First-principles data

DFT-PBE gives Al2Ta (space group P6/mmm) (remark: doubtful: it includes the strain energy of another functional's geometry) a formation energy of -0.13 eV/atom. DFT (LDA) gives ZrGe2SiO8 (space group Immm) a formation energy of -2.59 eV/atom. WC predicts that ordered ScIn0.5Ga0.5O3 (space group P-3m1) (+0.75% uniaxial strain along [0001]) has a computed smallest direct gap of 1.903 eV. DFT-PBEsol gives NbWO4 (space group Cmmm) (+1.6% uniaxial strain along [010], other dimensions held) a mean distance to the nearest neighbour of 2.006 Å, a shortest distance from Nb to its first shell of neighbours of 2.061 Å and a longest distance from Nb to its first shell of neighbours of 2.065 Å. PW91 predicts that ordered Sn0.5Si0.5O2 (space group Cmmm) (at 3 GPa) has a computed smallest direct gap of 2.300 eV. DFT (LDA) predicts that ordered Ga0.5Al0.5N (space group Pmc21) has a volume of 10.7 Å³/atom. PW91 gives SnSeS (space group Imma) a computed smallest direct gap of 0.319 eV. PBE+D3(BJ) predicts that TiCl4 (space group P2/c) (on the lattice of HfCl4) (remark: doubtful) has a mean electron effective mass of 6.22 m_e. vdW-DF predicts that ordered Si1.5Ge0.5C (space group I-4m2) (+1.6% uniaxial strain along [110], other dimensions held) has a computed band gap of 0.00 eV. In experiments on unstrained BN (P63/mmc), the volume is 9.04 Å³/atom (diffraction). GFN1-xTB (tight binding) gives h-BN (space group P63/mmc) (-1% biaxial strain in the (0001) plane) a volume of 9.0 Å³/atom. WC gives ordered Cd0.5Zn0.5O (space group P3m1) (+1.5% biaxial strain in the (10-10) plane) (remark: doubtful: it includes the strain energy of another functional's geometry) an energy relative to the unstrained cell of 4.007 meV/atom. DFT (LDA) predicts that LiScAuSn (space group F-43m) has a formation energy of -0.60 eV/atom.